Calculated properties

When NaRb2TlCl6 in R-3 is calculated with r2SCAN+SOC, the calculated smallest direct gap is 2.576 eV.

We ran HISS on Rb₂AuH₅ in I4mm, tetragonal (fixed Cs₂AuH₅ cell) and found that its calculated smallest direct gap is 2.942 eV.

When defect chalcopyrite cadmium indium telluride (under 3 GPa) is calculated with vdW-DF3-opt2, the calculated smallest direct gap is 0.723 eV. Experimentally, CdIn2Te4 (I-4) at ambient pressure has a smallest direct gap of 1.25 eV (293 K, unpolarized, optical absorption).

When YSc₃Ga₂N₆ in P2/m, monoclinic (fixed YSc₃In₂N₆ cell) is calculated with HISS, the calculated smallest direct gap is 2.131 eV.

When Sr₂Y₂NaAgSe₆ in Amm2, orthorhombic is calculated with r2SCAN, the calculated smallest direct gap is 2.091 eV.

We ran CAM-B3LYP on LaTeF in R3̄m, rhombohedral and found that its calculated smallest direct gap is 5.010 eV.

When 1T-HfSe2 in P-3m1 (-0.8% uniaxial strain along [11-20]) is calculated with PBE0, the calculated smallest direct gap is 2.902 eV. Experiment gives unstrained HfSe2 (1T, P-3m1) a smallest direct gap of 2.02 eV (reflectivity).

When AgSnGaF6 in P3 (+1.5% biaxial strain in the (0001) plane) is calculated with HSE06, the calculated smallest direct gap is 5.205 eV.

When InGa₂Al₃Sb₆ in Pmm2, orthorhombic is calculated with r2SCAN, the calculated smallest direct gap is 0.803 eV.

When aluminium antimonide in F4̄3m, cubic ((001) in-plane biaxial strain of -1.2%) is calculated with HSE06, the calculated smallest direct gap is 2.334 eV, the energy relative to the unstrained cell is 2.490 meV/atom and the mean in-plane stress, positive in tension is -1.125 GPa. In the lab, unstrained AlSb (zincblende, F-43m) shows a smallest direct gap of 2.22 eV.

When LuSi₂TaO₈ in I4̄m2, tetragonal (fixed LaSi₂TaO₈ cell) is calculated with LAK, the calculated smallest direct gap is 3.709 eV.

When R-phase bismuth iron oxide is calculated with r2SCAN+rVV10, the calculated smallest direct gap is 1.916 eV.

When Ti₂Sn₃S₇Se₃ in P3m1, trigonal (uniaxial strain ε = +1.5% along [112̄0]) is calculated with HSE06+D3(BJ), the calculated smallest direct gap is 0.863 eV, the energy relative to the unstrained cell is 2.305 meV/atom and the uniaxial stress, positive in tension is 2.201 GPa.

We ran DD-r2SCANH on TiPtSi in F4̄3m, cubic and found that its calculated smallest direct gap is 2.378 eV.

We ran PBEsol on NaMgBN₂ in I4̄m2, tetragonal (uniaxial strain ε = -0.75% along [001]) and found that its calculated smallest direct gap is 2.796 eV.

We ran QSGW on silver(I) hexafluoroantimonate in R3̄, rhombohedral and found that its calculated smallest direct gap is 7.120 eV.

We ran HSE06 on InGaY₂N₄ in R3m, rhombohedral (uniaxial strain ε = +2.4% along [112̄0]) and found that its calculated smallest direct gap is 1.633 eV.

When magnesium dicarbide in P4₂/mnm, tetragonal (+1.6% (110) biaxial strain, out-of-plane dimension fixed) is calculated with r2SCAN, the calculated smallest direct gap is 3.371 eV.

When Au₂Al₂SeS₃ in C2, monoclinic is calculated with HSE06, the calculated smallest direct gap is 2.590 eV.

When RbGeAs in P3m1, trigonal is calculated with r2SCAN+D3(BJ), the calculated smallest direct gap is 0.457 eV.

We ran HSE06 on ZnHg₃S₃Se in R3m, rhombohedral and found that its calculated smallest direct gap is 0.382 eV.

We ran HSE06 on Ge3S5Se in Cm (+3% biaxial strain in the (001) plane, other dimensions held) and found that its calculated smallest direct gap is 1.072 eV.

When Li₂Ba₂BiAs in P6̄m2, hexagonal is calculated with HSE06, the calculated smallest direct gap is 1.185 eV.

When AgNaSn2Br6 in R3 (on the lattice of AgNaSn2Cl6) is calculated with HSE06, the calculated smallest direct gap is 2.926 eV.